rhombohedral ZrTiN2 [R-3m] | DFT (PBEsol) | volume 10.6 Å³/atom
WMoS4, two-dimensional crystal, +1.5% in-plane uniaxial strain perpendicular to the shortest lattice vector, other dimensions fixed | DFT (PBE) | calculated band gap 1.54 eV
tetragonal HfTa3NbC5 [I4mm], under biaxial strain of +1.5% in the (100) plane, other dimensions fixed | SevenNet-l3i5 (machine-learned potential) | energy relative to the unstrained cell 10.82 meV/atom | mean in-plane stress, positive in tension 9.715 GPa
Al2SbF [P-6m2] | r2SCAN+rVV10 | density of states within about 0.2 eV of the Fermi level 0.387 states/eV per atom
hexagonal WMoS2Se2 [P-6m2], -2% [1-100] uniaxial strain | PBE+D3(BJ) (remark: doubtful) | static dielectric constant 13.3
tetragonal Sr2TiSnO6 [P4/mmm] | MACE-MPA-0 (machine-learned potential) | shear modulus (Hill average) 94.28 GPa | Young's modulus (Hill average) 235.1 GPa | elastic constant C11 286.2 GPa | elastic constant C12 86.16 GPa | elastic constant C13 87.33 GPa | elastic constant C33 300.6 GPa
TiO2-II [Pbcn] | DFT (PBE) | calculated smallest direct gap 2.647 eV [lab value: TiO2 (anatase, I41/amd): smallest direct gap 3.98 eV (experiment quoted from earlier work)]
cubic VAu7 [Fm-3m] | PET-OMat-S (machine-learned potential) | longitudinal speed of sound in a polycrystal 3.026 km/s | transverse speed of sound in a polycrystal 0.986 km/s | elastic Debye temperature 128.1 K
rhombohedral ReCl6 [R-3], -3% [0001] uniaxial strain | WC | magnetic moment 0.14 μB/atom
rhombohedral Nb2CN [R-3m] | SevenNet-0 (machine-learned potential) | energy relative to the Imma order -2.845 meV/atom
tetragonal Mn6AlGe [P4/mmm] | PET-OMat-S (machine-learned potential) (remark: not the ground state; doubtful: it relaxed to a cell whose proportions differ from the given one's by over 8%) | shear modulus (Hill average) 70.81 GPa | Young's modulus (Hill average) 183.1 GPa | elastic constant C11 288.1 GPa | elastic constant C12 23.46 GPa | elastic constant C13 130.2 GPa | elastic constant C33 181.4 GPa
monoclinic HfGeSiO6 [P2] | DFT (PBEsol) | volume 18.1 Å³/atom
tetragonal Sr2ZrSnO6 [P4/mmm], in the Ba2ZrSnO6 lattice | DFT-LDA (remark: doubtful) | hole mass (harmonic mean over directions) 1.162 m_e
Li2ZnTiH8 [P-1] | PBE0 | calculated smallest direct gap 3.140 eV
rhombohedral InGaO3 [R3c], +4.5% [0001] uniaxial strain | MACE-MPA-0 (machine-learned potential) | energy relative to the unstrained cell 13.23 meV/atom | uniaxial stress, positive in tension 8.208 GPa
LiFeC2O6 [R32] | PBE+D2 (remark: doubtful) | electron effective mass 6.28 m_e
trigonal Na3Li3P2 [P3m1] | DFT (PBE) | formation energy -0.46 eV/atom
trigonal W2SeTe3 [P3m1] | HSE06@PBE | calculated band gap 1.21 eV
TaO2H [P4/mmm] | DFT (r2SCAN) | volume 14.1 Å³/atom
cubic CoTi2O4 [Fd-3m] | DFT (PBEsol) | magnetic moment 0.20 μB/atom
Sn2SiGe3 [Cm] | DFT (r2SCAN) | volume 26.1 Å³/atom
wurtzite InSb, at a pressure of 0.5 GPa | DFT (PBE) (remark: doubtful) | elastic constant C44 15.15 GPa | Poisson's ratio (Hill average) 0.306 | longitudinal speed of sound in a polycrystal 3.378 km/s | transverse speed of sound in a polycrystal 1.787 km/s | elastic Debye temperature 180.0 K [lab value: InSb (F-43m) at ambient pressure: Poisson's ratio 0.298 (isotropic average of measured elastic constants), longitudinal speed of sound 3.7 km/s, transverse speed of sound 1.91 km/s (293 K), Debye temperature 203 K (referred to 0 K)]
WC-type TaC | DFT-LDA | calculated band gap 0.00 eV
tetragonal CsGeIBr2 [P4/mmm] | r2SCAN+D3(BJ) | calculated band gap 0.55 eV
tetragonal HfVN2 [P4/mmm] | DFT (PBE) (remark: not the ground state) | elastic constant C12 200.7 GPa | elastic constant C13 83.64 GPa | elastic constant C33 547.6 GPa | elastic constant C44 116.2 GPa | largest spin moment on one atom 1.350 μB | Poisson's ratio (Hill average) 0.241
orthorhombic WMo2CoB3 [Cmcm] | DFT (PBE) | largest spin moment on one atom 0.000 μB
rhombohedral Cd2SeTe [R3m] | PET-MAD-S 1.6 (machine-learned potential) | energy relative to the P-3m1 structure -134.1 meV/atom
tetragonal Li3PS4 [I-42m], at a pressure of 5 GPa | DFT (PBEsol) | volume 17.1 Å³/atom
SrGa2As2 [P21/c], -1% biaxial strain in the (001) plane | DFT (PBEsol) | lattice constant a 7.169 Å | lattice constant b 9.622 Å | lattice constant c 7.501 Å | density 5.368 g/cm³ | mean distance to the nearest neighbour 2.609 Å | shortest distance from Sr to its first shell of neighbours 3.123 Å [lab value: unstrained SrGa2As2 (monoclinic, P2/m): density 5.175 g/cm³ (200 K, X-ray density)]
monoclinic Co3Fe [C2/m], biaxially strained by -1.2% in the (001) plane | DFT (PBEsol) | lattice constant a 8.073 Å | lattice constant b 2.438 Å | lattice constant c 4.305 Å | density 9.240 g/cm³ | mean distance to the nearest neighbour 2.429 Å | shortest distance from Co to its first shell of neighbours 2.428 Å
rhombohedral MgBeSe2 [R-3m] | vdW-DF-cx (remark: doubtful: the cell isn't fully relaxed) | volume 17.8 Å³/atom
tetragonal TaAs [I41md], under biaxial strain of -2.25% in the (001) plane, other dimensions fixed | HSE03 | calculated band gap 0.00 eV